Within DFT-PBE, HfZr3Au6In6 in I-42m (-2.4% biaxial strain in the (001) plane) is found to have a strain perpendicular to the (001) plane of 3.026 %.

BaCoSO in Cmcm was studied in DFT-PBEsol, where its D(E) averaged from about 0.2 eV below to about 0.2 eV above EF equals 0.640 states/eV per atom and its maximum local spin moment equals 2.197 μ_B. Experiment gives it an ordered moment of 3.017 μB (orthorhombic, BaZnSO type, single crystal, for Co, 100 K, neutron Laue diffraction refinement).

HfPtSi in F-43m was studied in DFT-r2SCAN, where its lowest Γ-point phonon frequency excluding acoustic modes (imaginary reported as negative) equals 181.9 cm^-1.

TiB in Pnma (shear strain of +2.25% between the [001] and [010] directions) was studied in MACE-MPA-0 (machine-learned potential), where its E(ε) − E(0) equals 2.606 meV per atom and its σ_shear equals 3.552 GPa.